FeTlAl (I4mm) / PBEsol / mean atomic volume 16.2 Å³/atom
MnFe2Si3 (Cmmm) / PET-OMat-S (machine-learned potential) / mean atomic volume 13.3 Å³/atom
MgCr2TaO6 (R3) / CHGNet 0.3.0 (machine-learned potential) / mean atomic volume 11.3 Å³/atom
NaCuBi2O2S2 (P-4m2) / rev-vdW-DF2 / mean atomic volume 17.2 Å³/atom
Ce2PdIn8 (P4/mmm), +3% uniaxial strain along [100] / PBEsol / mean atomic volume 24.0 Å³/atom
Ti3Ni2Cu2Al (Pmm2) / PET-OMat-S (machine-learned potential) / mean atomic volume 13.7 Å³/atom
rock-salt GeC (Fm-3m) / GFN1-xTB (tight binding) / mean atomic volume 10.6 Å³/atom
β-oxygen (O) / rVV10 (remark: doubtful) / mean atomic volume 17.7 Å³/atom
Pd8Sn2Bi (C2/m), +1.6% uniaxial strain along [100] / PET-OMAD-S (machine-learned potential) / mean atomic volume 16.5 Å³/atom
Cu2BiScSe4 (Amm2) / HSE06 / mean atomic volume 25.3 Å³/atom
LuFeNO (P4/mmm) / PBEsol / mean atomic volume 11.4 Å³/atom
Fe4CoIn2 (R-3m) / PET-OMat-S (machine-learned potential) / mean atomic volume 14.0 Å³/atom
CdAl2O4 (P21/m), +1% biaxial strain in the (001) plane / PBEsol / mean atomic volume 10.5 Å³/atom
La3Cd2Sn4 (C2/m) / r2SCAN / mean atomic volume 29.3 Å³/atom
Al2NiAg3 (C2/m) / r2SCAN+rVV10 / mean atomic volume 15.2 Å³/atom
HoSb2O4I (P4/mmm) / r2SCAN / mean atomic volume 17.3 Å³/atom
C7H3F2N (P21/m), at 3 GPa / HSE06+D3(BJ) / mean atomic volume 9.8 Å³/atom; vs measured: C7H3F2N (P21/m) at ambient pressure: volume 11.80 Å³/atom (172 K, diffraction)
HfZrO4 (I41/a), -1% biaxial strain in the (001) plane / r2SCAN / mean atomic volume 10.9 Å³/atom
MnFe3Pt3Ni (Pmm2) / SevenNet-0 (machine-learned potential) / mean atomic volume 13.4 Å³/atom
Ti5Pt3 (P-4m2) / EAM (force field) / mean atomic volume 16.8 Å³/atom
Pb2ZnO2Cl2 (C2/m), -1.5% biaxial strain in the (001) plane / rev-vdW-DF2 / mean atomic volume 19.9 Å³/atom
C4Cl3CoO4Ge (R3) / rVV10 / mean atomic volume 19.0 Å³/atom
TaRh2Al (P4/mmm) / rev-vdW-DF2 / mean atomic volume 14.5 Å³/atom
RbCuMgS2 (Cmme) / PET-OMAD-S (machine-learned potential) / mean atomic volume 23.6 Å³/atom
Cr3VAl4 (P4/mmm) / PET-OMat-S (machine-learned potential) / mean atomic volume 14.1 Å³/atom
BaSrCa4P4 (C2/m) / MACE-MPA-0 (machine-learned potential) / mean atomic volume 29.5 Å³/atom
MoTlO4 (Cmmm) / PBEsol / mean atomic volume 12.9 Å³/atom
Ir2Co8NiRu (C2) / PET-OMat-S (machine-learned potential) / mean atomic volume 11.9 Å³/atom
CaTl2MoWO8 (R3m) / PBEsol / mean atomic volume 16.8 Å³/atom
Co3Ge (Pm-3m) / PET-OMat-S (machine-learned potential) / mean atomic volume 11.4 Å³/atom
Cu4Si (I4/m), +0.5% uniaxial strain along [110] / HSE06 / mean atomic volume 12.0 Å³/atom
ZrPt2S6 (C2/m) / HSE06+D3 / mean atomic volume 20.3 Å³/atom